SrCrO4 (P21/c) | rVV10 | formation enthalpy: -2.6 eV/atom [lab value: formation enthalpy -1435 kJ/mol (monoclinic)]
monoclinic Gd(NO3)(OH)2 (No. 4) | HSE06+D3 | theoretical smallest valence-to-conduction band separation at the same k-point: 5.74 eV
cubic LaPdBi (No. 216) | rVV10 | theoretical smallest valence-to-conduction band separation at the same k-point: 0.08 eV
tetragonal Cs2Hg6S7 (No. 102) | AM05 | atomic volume: 28 A^3/atom [lab value: volume 27.62 Å³/atom (215 K, diffraction)]
orthorhombic CaPtO3 (No. 63) | revPBE | K0: 134 GPa
Rh2O3 (R-3c) | BLYP | unit-cell parameter a: 5.249 angstrom | lattice parameter c: 14.214 angstrom [lab value: a = 5.127 Å (I, corundum, 298 K)]
hexagonal Sc5Ge3 (No. 193) | B3LYP | unit-cell parameter a: 7.971 angstrom | lattice parameter c: 5.967 angstrom [lab value: a = 7.94, c = 5.88 Å (hexagonal)]
Sn2P2S6 (Pc), on the r2SCAN structure | mBJ | theoretical E_gap: 2.6 eV
trigonal BaCu2GeS4 (No. 152) | revPBE | atomic volume: 23 A^3/atom [lab value: BaCu2GeS4 (P31): volume 21.65 Å³/atom (diffraction)]
B2 thallium monobromide, at the r2SCAN+rVV10 geometry | r2SCAN+rVV10 with independent particles and r2SCAN+rVV10's gap, at 589 nm | refractive index (RI): 2.69 | refractive index anisotropy (Δn): 0.000 [lab value: refractive index 2.35 (at 5000 nm)]
calcite calcium carbonate (No. 167) | HSEsol (remark: of the electrons alone, at long wavelengths) | refractive index (RI): 1.60 | refractive index anisotropy (Δn): 0.162 [lab value: refractive index 1.6 (calcite, at 589 nm, single value), size of the birefringence 0.17 (calcite, at 589 nm)]
bixbyite gadolinium sesquioxide | optB88-vdW | total magnetic moment per atom: 0.0 Bohr magnetons per atom